First-principles data

When magnesium cadmium sulfide (Mg3Cd4S7) (P6_3, No. 173) is calculated with r2SCAN, the crystallographic density Dx is 3.68 g/cm^3, the energy relative to the most stable decomposition products is 9 meV per atom and the cohesive energy Ec is 3.31 eV atom⁻¹.
When a (221) slab of LiTiPd2 intermetallic (Fm-3m, No. 225) is calculated with r2SCAN, the surface formation energy is 1.46 J/m2.
When Pd6Pt19Cu7 intermetallic (R32, No. 155) is calculated with r2SCAN, the E_form is -0.09 eV atom⁻¹.
When TlPb3HfNb3O13 (R3, No. 146) is calculated with HSE06, the theoretical bandgap is 2.77 eV.
We ran HSE06 with spin-orbit coupling where it matters, at 300 K on lanthanum copper antimonide (La3Cu3Sb4) (I-43d, No. 220) (carriers: holes) and found that its HSE06 density-of-states hole mass mdh is 1.49 m_e.
We ran r²SCAN+rVV10 on the (001) surface of CsIr2B2 (I4/mmm) (another cut) and found that its surface formation energy is 0.78 J/m2.
We ran r2SCAN on sodium magnesium aluminum hydride (NaMgAlH6) (P-31c, No. 163) and found that its modulus of elasticity in shear is 20 GPa and its Young's modulus E is 50 GPa.
When rock-salt SnS (Fm-3m) is calculated with r²SCAN+rVV10, the modulus of elasticity in shear is 34 GPa and the Young's modulus E is 86 GPa. Measurements on SnS (Pnma) find a shear modulus of 23.11 GPa (polycrystal, 97% dense, ultrasonic speeds) and a Young's modulus of 39.6 GPa (ultrasonic pulse echo).
When Ti4Ge4AsTe3 (P4mm) is calculated with r2SCAN, the crystallographic density Dx is 6.95 g/cm^3, the energy relative to the most stable decomposition products is 73 meV per atom, the cohesive energy Ec is 4.24 eV atom⁻¹ and the density of states at the Fermi level is 0.31 per eV per atom.
We ran r²SCAN+rVV10 on the (110) surface of AlWO4 (C2/m) (against: TiO2) and found that its VBM depth below vacuum (semi-local functional) is 5.98 eV and its depth of the conduction band minimum below the vacuum level in semilocal DFT is 4.57 eV.
When actinium indium oxide (Ac2InO2) (I4/mmm, No. 139) is calculated with r2SCAN, the E_form is -2.62 eV atom⁻¹.
When PbHf2Ge9O24(10-14) (P-31m, No. 162) is calculated with r2SCAN, the VBM depth below vacuum (semi-local functional) is 8.18 eV and the depth of the conduction band minimum below the vacuum level in semilocal DFT is 6.20 eV.